Simulation summary

According to r²SCAN+rVV10, zinc-blende GeSi has an energy given off on taking up solid Mg of 0.54 eV per Mg atom and a mass that the first step takes up as Mg of 48.3 %.
At the r2SCAN meta-GGA level, hafnium metal [Fm3̄m] shows a bulk modulus of 103 GPa. As measured, Hf (P63/mmc) has a bulk modulus of 109 GPa.
At the r²SCAN+rVV10 with HSE06 band edges level, a Cu₃Sn(001) (Pmmn) contact to Bi₂TeO₆(110) (Cmce) (remark: this method failed a lab check: a barrier's change between two metals on one substrate) shows an electron barrier of 0.0159 eV and a hole barrier of 2.95 eV.
At the r²SCAN+rVV10 with HSE06 band edges level, a TaSi₂(101̄1) (P6₄22) contact to Ca₂Ge(001) (Pnma) (remark: this method failed a lab check: a barrier's change between two metals on one substrate) shows an electron barrier of 0.344 eV and a hole barrier of 0.351 eV.
At the r²SCAN+rVV10 level, TaN(101̄0) (P6̄m2) on a Te(101̄0) (P3₁21) substrate, fit 2 (remark: this method failed a lab check: work of separation) shows a work of separation of 0.464 J/m².
At the r2SCAN meta-GGA level, Ag2SiO3 [P212121] shows a shear modulus of 19 GPa and a Young's modulus of 55 GPa.
At the r²SCAN+rVV10 level, Mo(110)/LaAlO₃(101̄0) (rhombohedral perovskite type) (remark: this method failed a lab check: a work of adhesion's change between two substrates) shows a work of separation of 1.69 J/m², a work of adhesion (at most twice the metal's surface energy) of 1.69 J/m² and a contact angle of 120 degrees.
At the r²SCAN+rVV10 level, Pm-3m ThTe(100) on Pm-3m CsPbF3(100), fit 2 (remark: this method failed a lab check: work of separation) shows a work of separation of 2.83 J/m².